DFT results

LDA run on trigonal ordered Al₀.₇₅Ga₀.₂₅N (P3m1) finished: average volume per atom = 10 Å3/atom
HSE06 run on cubic Co1 Mn1 Sn1 Ti1 (F4̄3m) finished: calculated band gap = 1.0 eV
PBEsol run on tetragonal Cu1 N1 Np1 O1 (P4/nmm) finished: net magnetic moment μ = 0.7 Bohr magnetons per atom
BEEF-vdW run on trigonal Cl6 Cs1 Ni1 Rh1 (P3̄1m) finished: largest single-site spin moment (m_max) = 1.266 μ_B
r²SCAN run on hexagonal Al3 Mn1 Ni2 Y3 (P6̄2m) finished: density of states within about 0.2 eV of the Fermi energy = 0.622 states/eV per atom, spin polarization near the Fermi level = 19.26 %, largest single-site spin moment (m_max) = 3.167 μ_B
rev-vdW-DF2 run on α-BeCl2 (Ibam) finished: average volume per atom = 22 Å3/atom [experimental value: volume 22.58 Å³/atom (diffraction)]
r²SCAN run on orthorhombic B2 S4 Sr1 (Cccm) finished: polycrystalline shear wave velocity = 3.163 km/s, Debye temperature from elastic wave velocities = 387.8 K
SevenNet-0 (machine-learned potential) run on hexagonal B2 Rh3 Y1 (P6/mmm) finished: bulk elastic modulus = 205 GPa
CHGNet 0.3.0 (machine-learned potential) run on LaOsSbO6 (P312) finished: bulk elastic modulus = 93 GPa
rVV10 run on orthorhombic O1 S1 Zr1 (Pnma) (remark: without LO-TO splitting) finished: highest optical phonon frequency at Γ = 564 cm^-1
MACE-MPA-0 (machine-learned potential) run on orthorhombic Fe4 Ga1 Os2 Sn1 (Amm2) finished: min. optical phonon freq. at Γ (imag. as negative) = 51.39 cm^-1
DD-RSH-CAM run on vacancy-ordered double perovskite rubidium hexachloroplatinate(IV) (Fm3̄m), under biaxial strain of -0.5% in the (001) plane finished: calculated Eg^dir = 4.912 eV
PBEsol run on tetragonal O7 Si2 Sr3 (I4/mmm) finished: ΔEf = -2.9 eV atom⁻¹
SevenNet-0+D3(BJ) (machine-learned potential) run on orthorhombic Cl1 Se1 Y1 (Pmmn) finished: average volume per atom = 28 Å3/atom
PBEsol+SOC run on rhombohedral Ga1 In1 O6 Sc1 Ti1 (R3) finished: calculated band gap = 0.0 eV
r²SCAN run on SrAg2SiO3Se (P1) finished: calculated band gap = 1.4 eV
SevenNet-l3i5+D3(BJ) (machine-learned potential) run on triclinic C₈H₂₁NO₄Te (P1̄) finished: average volume per atom = 8 Å3/atom
PET-MAD-S 1.6 (machine-learned potential) run on hexagonal As2 Ba1 Zr1 (P6₃/mmc), under biaxial strain of +1% in the (101̄0) plane finished: elastic strain energy = 2.330 meV per atom, mean in-plane stress σ∥ (positive = tensile) = 1.334 GPa
DD-RSH-CAM run on rhombohedral scandium oxyfluoride (R3̄m) finished: calculated band gap = 8.2 eV
SCAN run on CdAu2Ga (P63/mmc) finished: calculated band gap = 0.0 eV
LDA run on InAl3AsSb3 (R3m) finished: conduction-band effective mass = 0.06 m_0
r²SCAN+SOC run on Y2Pt2In (P4/mbm), +3% biaxial strain in the (001) plane, other dimensions held finished: calculated band gap = 0.0 eV
PBEsol run on orthorhombic Hf4 O11 Sr4 (Amm2) finished: onset energy of strong light absorption (abs. coeff. 10/μm) = 2.727 eV, reflectance at 589 nm = 15.94 %, n(589 nm) = 2.288, optical extinction coefficient at a wavelength of 589 nm = 0.275, n(193 nm) = 2.462, optical extinction coefficient at a wavelength of 193 nm = 1.198
SOGGA11 run on orthorhombic Al1 P1 Zr3 (Cmcm) finished: ΔEf = -0.9 eV atom⁻¹